Simulation summary

* CoCr2O5 in P21: DFT-r2SCAN computed k-mesh bandgap (can be wider than the actual bandgap, values under 0.1 eV given as 0) 0.51 eV
* RhCo3 in P-6m2, uniaxial strain ∥ [0001]: +3.6%, transverse dimensions constant: DFT-PBEsol electronic DOS in a window of about ±0.4 eV centered on the Fermi energy 1.178 states/eV per atom, highest spin magnetic moment among all atomic sites 1.659 μ_B, total energy per atom referenced to zero strain 18.26 meV/atom, stress along the uniaxial loading direction (positive for tension) 14.05 GPa
* Cd6SeTe5 in Cmmm: DFT-r2SCAN volume 27.4 Å3/atom
* Cu in Fm-3m: DFT-PBE bulk modulus B_0 147 GPa; vs experiment: bulk modulus = 140 GPa (cold-drawn)
* MnCd2Al in Fm-3m: DFT-PBE net magnetic moment μ 0.90 μ_B/atom
* beta-Si3N4, -2% equibiaxial strain in (10-10): DFT-PBE c-axis length 2.867 Å, density 3.217 g/cm3, average distance from each atom to its closest neighbor 1.728 Å, minimum distance from Si to its nearest neighbors 1.725 Å, maximum distance from Si to its first-shell neighbors 1.746 Å, strain perpendicular to the (10-10) plane 1.419 %; vs experiment: unstrained Si3N4 (β (hP14), P63/m): a = 7.608, c = 2.911 Å; unstrained Si3N4 (β, P63/m): density = 3.1 g/cm³ (ceramic, hot-pressed)
* paraelectric LiNbO3 in R-3c: SCAN computed bandgap energy 2.99 eV; vs experiment: LiNbO3 (R3c): optical gap = 3.81 eV (powder, direct allowed Tauc fit, UV-Visible Tauc plot)
* Mg2ZnO3 in P-3m1, -2.4% equibiaxial strain in (0001): DFT-PBEsol total energy per atom referenced to zero strain 13.66 meV/atom, mean in-plane stress σ_∥ (positive = tensile) -9.774 GPa
* Sr3Ru2O7 in I4/mmm: MACE-MPA-0 (machine-learned potential) volume 13.5 Å3/atom; vs experiment: volume = 12.96 Å³/atom (diffraction)
* cubic Ba2BiTaO6, uniaxial strain ∥ [001]: -1.5%: DFT-PBE volume 16.2 Å3/atom
* cubic CsPbF3, at p = 2 GPa: DFT-PBE cell parameter a 4.825 Å, density 5.870 g/cm3, average distance from each atom to its closest neighbor 2.612 Å, mean bond length between the F site and its 2 nearest neighbours 2.413 Å; vs experiment: CsPbF3 (Pm-3m) at ambient pressure: a = 4.775 Å (diffraction), density = 6 g/cm³
* Fe2AlB2 MAB phase, -0.5% equibiaxial strain in (100): DFT-PBE maximum distance from Al to its first-shell neighbors 2.263 Å, strain perpendicular to the (100) plane 0.314 %